Simulation summary

According to DFT-PBE, Ba2LaTaS6 (space group Fm-3m) (at 4 GPa) has a volume of 27 Å³/atom.

At the DFT (LDA) level, GaBSb2 (space group P3m1) shows a volume of 22 Å³/atom.

At the MACE-MPA-0 (machine-learned potential) level, zinc metasilicate (space group R32) (+2% (0001) biaxial strain) shows an energy difference ΔE with respect to the unstrained lattice of 9.963 meV atom⁻¹ and an average in-plane normal stress (+ tensile, − compressive) of 8.387 GPa.

At the rev-vdW-DF2 level, SnGe3Te4 (space group Pm) (+1% (001) biaxial strain) shows a maximum first-shell bond length around tellurium of 3.362 Å and a (001) out-of-plane strain of -0.317 %.

According to PET-OMat-S (machine-learned potential), HfBrCl (space group P4/nmm) (remark: without LO-TO splitting) has a top zone-centre optical mode of 242 cm^-1.

According to MACE-MPA-0 (machine-learned potential), HfSnO4 (space group Cmmm) (-2% uniaxial strain along [010]) has a volume of 13 Å³/atom.

According to AM05, YScAlN3 (space group P3m1) (remark: doubtful: the gap is so narrow that the bands may be inverted) has a conduction-band effective mass of 0.28 m₀.

According to DFT-PBE, In2GaAs2Sb (space group Imm2) has a volume of 30 Å³/atom.

According to DFT-r2SCAN, PbGeSi10 (space group Cm) has a mean bond length between the Pb site and its 4 nearest neighbours of 2.588 Å.

At the DFT-PBE level, CaF2-type cobalt disilicide (uniaxial strain ε = +1% along [111]) shows a volume of 13 Å³/atom. Experimentally, unstrained CoSi2 (Fm-3m) has a volume of 12.87 Å³/atom (diffraction).

According to SCAN, InGaAsSb (space group Pmm2) (+1.5% (010) biaxial strain) has a volume of 29 Å³/atom.

According to SCAN, GaAl4P5 (space group Imm2) (remark: doubtful: it includes the strain energy of another functional's geometry) has a formation enthalpy of -0.7 eV atom⁻¹.

According to PET-MAD-S 1.6 (machine-learned potential), In4P2AsSb (space group R3m) (+1.6% biaxial strain parallel to (0001), zero out-of-plane strain) has an energy difference ΔE with respect to the unstrained lattice of 5.854 meV atom⁻¹ and an average in-plane normal stress (+ tensile, − compressive) of 1.985 GPa.

At the MACE-MPA-0 (machine-learned potential) level, FeNi7 (space group Fm-3m) shows a polycrystalline longitudinal elastic wave velocity vl of 6.179 km s⁻¹, a shear sound speed (polycrystalline) of 3.313 km s⁻¹ and a Debye temperature derived from elastic moduli of 494.9 K.

At the DFT-r2SCAN level, Tl6SiGeF14 (space group Cmmm) (6 GPa) shows a maximum first-shell bond length around silicon of 1.688 Å and a ΔV/V of -10.84 %.

According to DFT-PBE, RuNbN2 (space group Pmm2) has a N(E) within ~0.2 eV of EF of 0.497 states/eV per atom and an average Fermi velocity of 3.478 10⁵ m/s.

According to PET-OMat-S (machine-learned potential), Pd2Au3 (space group P4/mmm) has a formation enthalpy of -0.1 eV atom⁻¹.

According to DFT-PBEsol, PtPdNi2Ge4 (space group Pm) (+2% (001) biaxial strain) has a unit cell dimension a of 5.627 Å, a lattice constant b of 3.603 Å, a c lattice constant of 5.847 Å, a calculated density of 9.938 g/cc, a mean NN distance of 2.406 Å and a shortest Ni–neighbor distance in the first coordination shell of 2.381 Å.

At the WC level, V4GaAlB4 (space group Cmmm) shows a N(E) within ~0.2 eV of EF of 0.931 states/eV per atom.

According to DFT-PBEsol, Fe6CoPt (space group P4/mmm) has a volume of 12 Å³/atom.

According to HSE06@PBE, germanium disulfide (space group P6222) (constrained to the SiS2 lattice) has a computed band gap of 2.4 eV. As measured, unstrained GeS2 (phase not stated) has a band gap of 3.4 eV.

According to GW (G₀W₀@PBE), RbNaH2O2 (space group Pm) (+1% (001) biaxial strain) has a computed smallest direct gap of 5.236 eV.

At the PET-OMAD-S (machine-learned potential) level, NaS (space group F-43m) shows a relative energy vs. the P-62m polymorph of 818.8 meV atom⁻¹.

According to MACE-MPA-0 (machine-learned potential), NbWO4 (space group P21/c) (6 GPa) has a volume of 11 Å³/atom.